Simulation summary

LaZn2HgSi (Fmm2)
functional: DFT-r2SCAN
atomic volume: 20.3 Å3/atom

CaMg5Sb4 (P-3m1)
functional: rSCAN
atomic volume: 27.4 Å3/atom

Ag2 Br1 H6 I1 N2 (Pm)
functional: DFT-r2SCAN
atomic volume: 15.3 Å3/atom

Be1 Mg2 Te5 Zn2 (R3m), ε_[1-100] = -2.4%, uniaxial
functional: DFT-PBEsol
atomic volume: 28.4 Å3/atom

rocksalt SnSe (Fm-3m), ε_[110] = +2.4%, uniaxial
functional: HSE12s
atomic volume: 27.2 Å3/atom
observed: unstrained SnSe (Fm-3m): volume = 27.27 Å³/atom (diffraction)

Hf2 Y1 (R-3m)
functional: HISS+SOC
atomic volume: 25.8 Å3/atom

ordered Hf₀.₅Ti₀.₅S₂ (P-3m1)
functional: r2SCAN+rVV10
atomic volume: 20.9 Å3/atom

Cd1 O6 S1 Ti1 (P312)
functional: DFT-PBEsol
atomic volume: 10.7 Å3/atom

P2 Pd2 Ta1 (P-3m1)
functional: DFT-HSE06
atomic volume: 15.6 Å3/atom

La1 Ni4 Sn1 (Cmmm)
functional: PET-OMat-S (machine-learned potential)
atomic volume: 16.1 Å3/atom

LaAuSe2 (Pnnm)
functional: PET-OMat-S+D3(BJ) (machine-learned potential)
atomic volume: 27.4 Å3/atom

Ca6 Se8 Zr1 (Fm-3m), (001)-plane biaxial strain: -1.5%
functional: DFT-HSE06
atomic volume: 26.7 Å3/atom

ZrTa2C (Cmmm), +2% biaxial strain in the (001) plane
functional: DFT-r2SCAN
atomic volume: 16.8 Å3/atom

ZnSnO3 (R32)
functional: r2SCAN+rVV10
atomic volume: 11.3 Å3/atom

K1 Lu1 Se2 (P-3m1), (10-10)-plane biaxial strain: -2%
functional: DFT-PBEsol
atomic volume: 26.6 Å3/atom

ordered Mg₀.₅Cd₀.₂₅Zn₀.₂₅Te (I-4)
functional: DFT-r2SCAN
atomic volume: 32.8 Å3/atom

K1 N2 Ta1 (I-42d)
functional: LAK
atomic volume: 18.7 Å3/atom

B1 Ga3 P4 (R3m)
functional: DFT-PBEsol
atomic volume: 17.9 Å3/atom

ScAlN2 (R-3m), at 7.5 GPa
functional: PBE0
atomic volume: 9.5 Å3/atom

ordered In₀.₈Ga₀.₂P (I-4), ε_[100] = -1.5%, uniaxial
functional: DFT (LDA)
atomic volume: 23.6 Å3/atom

Cu2 Ni1 (C2/m)
functional: vdW-DF3-opt2
atomic volume: 11.1 Å3/atom

Li2 Mg1 Sn1 Te4 (P2/m)
functional: vdW-DF2
atomic volume: 30.0 Å3/atom

ordered Cs₀.₂₅K₀.₂₅Rb₀.₅LiTe (I4mm), (001)-plane biaxial strain: +0.75%
functional: DFT-r2SCAN
atomic volume: 33.1 Å3/atom

Ba2 La4 O7 S1 (R3m), (0001)-plane biaxial strain: +3%
functional: PET-OMAD-S+D3(BJ) (machine-learned potential)
atomic volume: 20.9 Å3/atom